First-principles data

DFT-HSE06 run on AgCaN [I4/mmm] finished: calculated VBM–CBM gap = 0.7 eV
r2SCANh run on LiSiSe₂ [P1̄] finished: calculated VBM–CBM gap = 2.7 eV
DFT-HSE06 run on CaCO₃·H₂O [Cmcm] finished: calculated VBM–CBM gap = 6.4 eV
DFT-HSE06 run on TeO₃ [Im3̄] finished: calculated VBM–CBM gap = 2.8 eV [measured: TeO3 (VF3-type rhombohedral (phase I, beta-TeO3), R-3c): band gap 3.25 eV (powder)]
DFT-HSE06 run on AlLi₃GeSe₅ [Pna2₁] finished: calculated VBM–CBM gap = 2.9 eV
HSEsol run on NbIn₂₃Sb₈S₄₈ [Pm] finished: calculated VBM–CBM gap = 0.9 eV
DFT-HSE06 run on AcWN3 [R3c] finished: calculated VBM–CBM gap = 1.8 eV
DFT-r2SCAN run on Al₁₆Ir₁₉Si₂₆ [C2] finished: calculated VBM–CBM gap = 0.0 eV
DFT-r2SCAN run on Co3InN [Pm-3m] finished: calculated VBM–CBM gap = 0.0 eV
DFT-HSE06 run on GaGe₃As₄ [P4₃32] finished: calculated VBM–CBM gap = 1.3 eV
DFT-HSE06 run on U₆PtSr₅Ba₁₂O₃₆ [P1̄] finished: calculated VBM–CBM gap = 3.2 eV
DFT-HSE06 run on MgCd2BeTe4 [I-4] finished: calculated VBM–CBM gap = 2.5 eV
DD-RSH-CAM with spin-orbit coupling run on AlScSe₃ [Pnma] finished: calculated VBM–CBM gap = 3.2 eV
DFT-r2SCAN run on Pt₃Ni₂Mn [P4/mmm] finished: calculated VBM–CBM gap = 0.0 eV
DFT-HSE06 run on V₃Cr₂Sc₃Co₄O₁₆ [P2₁] finished: calculated VBM–CBM gap = 2.7 eV
DFT-HSE06 run on Ir₄Cu₄BiBa₇O₂₄ [P1] finished: calculated VBM–CBM gap = 1.0 eV
DFT-HSE06 run on Al₂Te₃O₉ [P6₃/m] finished: calculated VBM–CBM gap = 4.9 eV
DFT-r2SCAN run on post-perovskite RhCaO₃ finished: calculated VBM–CBM gap = 0.0 eV
DFT-HSE06 run on MgKRbSiTe₂Se₂ [Cmm2] finished: calculated VBM–CBM gap = 2.6 eV
r2SCAN+rVV10 run on rock-salt SrSe [Fm3̄m] finished: calculated VBM–CBM gap = 2.6 eV [measured: optical gap 3.73 eV (NaCl type, 300 K, absorption edge)]
DFT-HSE06 run on NbLiNa₂Si₄O₁₂ [P2₁] finished: calculated VBM–CBM gap = 6.0 eV
r2SCAN+rVV10 run on MnHf3Se7 [C2/m] finished: calculated VBM–CBM gap = 0.5 eV
DFT-r2SCAN run on CuNi₂Y₂LaSi₅S [Pmmn] finished: calculated VBM–CBM gap = 0.0 eV
r2SCAN+rVV10 run on WVNaRb₄O₄F₈ [P2₁/m] finished: calculated VBM–CBM gap = 3.5 eV